DFT results

formula; space group; case; method; mean atomic volume [A^3/atom]; measured
cubic LaAlO3; Pm-3m; -; GGA-PBE; 11.1; volume 11.11 Å³/atom (diffraction)
Ta2Nb3C2N3; Amm2; -; LAK; 11.5; -
O3-LiMoO2; -; -; PET-OMAD-S (machine-learned potential); 8.8; -
Co5Ni2SiGe3; P-6m2; under 12 GPa; GGA-PBEsol; 11.0; -
LiAuTe; Fddd; +1.5% uniaxial strain along [010]; PET-OMAD-S (machine-learned potential); 25.5; -
Al2NP; P3m1; biaxially strained by +2.4% in the (0001) plane; GGA-PBE; 16.0; -
ordered Mg0.2Zn0.8O; R3m; biaxially strained by +4.5% in the (0001) plane; MACE-MPA-0+D3(BJ) (machine-learned potential); 12.8; -
hcp Al; -; -; optB88-vdW; 17.0; Al (Fm-3m): volume 16.60 Å³/atom (diffraction)